Formula	Space group	Case	Functional	Remark	Result	experiment
zinc-blende boron phosphide	F-43m	(110) face, film 9.5 angstroms in thickness	SCAN	-	electron affinity (EA) 5.1 eV	-
Sn5SiGe6	P31m	-	HSE06 hybrid DFT	-	theoretical largest energy gap near the Fermi level 0.247 eV; theoretical E_gap (HOMO-LUMO) 0.247 eV	-
manganese ditelluride (MnTe2)	Pa-3	(001) face, film 6.7 angstroms in thickness	DFT (PBE)	doubtful	D(E) averaged from about 0.2 eV below to about 0.2 eV above EF 0.646 states/eV per atom; spin polarization near EF 6.19 %	-
sulvanite Cu3VS4	P-43m	-	DFT (PBE)	-	theoretical energy gap 1.0 eV	band gap 1.3 eV (infrared absorption edge)
SnSi5C6	Cm	-	WC	doubtful: it includes the strain energy of another functional's geometry	heat of formation 0.0 eV/atom	-
CoPtSi4	P4/mmm	(101) surface, 6.4 Å film	DFT-LDA	-	work function Φ 5.0 eV	-
SnSi7C8	P3m1	-	r2SCAN meta-GGA	-	a-axis length 3.138 Å; lattice constant c 20.65 Å	-
zirconium germanate (ZrGeO4)	C2/m	(100) face, film 11.2 angstroms in thickness	HSE06@PBE	-	theoretical minimum direct band gap 5.505 eV	-
GaAlO3	R32	-	PBE+D3	doubtful: it includes the strain energy of another functional's geometry	heat of formation -2.4 eV/atom	-
orthorhombic MgGeN2	Pna21	C substituting for N (site 1 of 2), 1 in 16	HSE06@PBE	-	theoretical largest energy gap near the Fermi level 1.841 eV; theoretical E_gap (HOMO-LUMO) 1.747 eV; net μ_spin per cell 1 μ_B; largest atomic spin magnetic moment 0.212 μ_B	MgGeN2 (Pna21): band gap 4.28 eV (film, optical transmittance)
SnSSe	P21/m	-	r2SCAN+D3(BJ)	-	a-axis length 6.118 Å; lattice constant b 3.745 Å; lattice constant c 6.475 Å; density ρ 5.143 g/cm^3; ⟨dNN⟩ 2.616 Å; lattice angle β of the conventional cell 90.64 °	-
layered LiCoO2	R-3m	neutral F interstitial, 28-atom cell, from the pure elements	DFT (PBEsol)	-	defect formation energy 1.4 eV	-
Cu3Sn	Pmmn	(100) face, film 4.3 angstroms in thickness	r2SCAN meta-GGA	-	D(E) averaged from about 0.2 eV below to about 0.2 eV above EF 0.516 states/eV per atom	-
Ba4HfTiZr2O12	I4/mmm	-	DFT-LDA	doubtful: it includes the strain energy of another functional's geometry	energy of mixing ΔE_mix (reference states: Ba2HfZrO6 and Ba2TiZrO6, both in space group P4/mmm) -1.019 meV per atom	-
portlandite (CaH2O2)	-	two-dimensional structure, 2 layers thick	PBE+D3(BJ)	-	cleavage energy Ecl 0.5 J/m2	-
cotunnite (lead dichloride)	-	(010) face, film 4.5 angstroms in thickness	PET-MAD-S 1.6 (machine-learned potential)	-	E_surf 0.1 J/m2	-
gamma-InSe	R3m	-	r2SCAN+D3(BJ)	-	orientationally averaged effective hole mass (harmonic average) 0.221 m0	hole mass 0.73 m_e (3-layer polytype, in the basal plane, photoluminescence of acceptor levels)
WMoN2	P3m1	neutral W vacancy (site 1 of 2), 32-atom cell	r2SCAN meta-GGA	-	D(E) averaged from about 0.4 eV below to about 0.4 eV above EF 0.347 states/eV per atom	-
alpha-Ti	P63/mmc	-	DFT (PBE)	-	ρλ product along [001] 10.18 10⁻¹⁶ Ω m²	-
CoNiCu	-	(100) thin film, t_film ≈ 12 Å, surface ∥ parent {0001}_hex, Rh replacing the outermost Co	DFT (PBEsol)	-	work function Φ 5.5 eV	-
GeCr2SiTe6	R3	sheet, 1 layer	r2SCAN+rVV10	-	net magnetic moment μ 0.6 μ_B/atom	-
Sn2Ge2SSe3	Pm	sheet, 2 layers	rev-vdW-DF2	doubtful	ionization potential (IP) 5.0 eV	-
fluorite hafnium dioxide	-	-	DFT (PBEsol)	-	cell volume per atom 11 Å³ per atom	volume 11.15 Å³/atom (diffraction)
Sn2Ge4Te3Se3	Cm	-	SevenNet-l3i5 (machine-learned potential)	-	cell volume per atom 28 Å³ per atom	-
ZrRuN2	R-3m	(11-20) face, film 9.9 angstroms in thickness	r2SCAN+rVV10	-	work function Φ 4.0 eV	-
Hf2S3Se	-	neutral v_S (site 1 of 3) in a sheet, 36 atoms per supercell	DFT-LDA	-	work function Φ 5.1 eV	-
W2Mo	Fmmm	(010) face, film 4.5 angstroms in thickness	DFT (PBE)	-	work function Φ 4.5 eV	-
CaBe2Ge2-type CeIr2Si2	-	neutral v_Si (5-fold site), 30 atoms per supercell	r2SCAN meta-GGA	-	D(E) averaged from about 0.4 eV below to about 0.4 eV above EF 0.834 states/eV per atom; spin polarization near EF 37.03 %; largest atomic spin magnetic moment 0.639 μ_B	-
HgTe	P3m1	Sb substituting for Te, 1 in 18	DFT (PBEsol)	-	a-axis length 4.598 Å; lattice constant c 7.578 Å; average distance from the dopant site to its 4 nearest neighbors 2.720 Å; change in average atomic volume -0.373 %	-
LiCuBr2	P-4m2	sheet, 2 layers	rSCAN	-	theoretical minimum direct band gap 2.550 eV	-
monoclinic lithium carbonate	-	(001) face, film 5.8 angstroms in thickness	PET-OMat-S (machine-learned potential)	-	E_surf 0.2 J/m2	-
zinc-blende tin carbide	-	(110) face, H-terminated 5.3 Å slab	PBE0@PBE	-	ionization potential (IP) 5.5 eV	-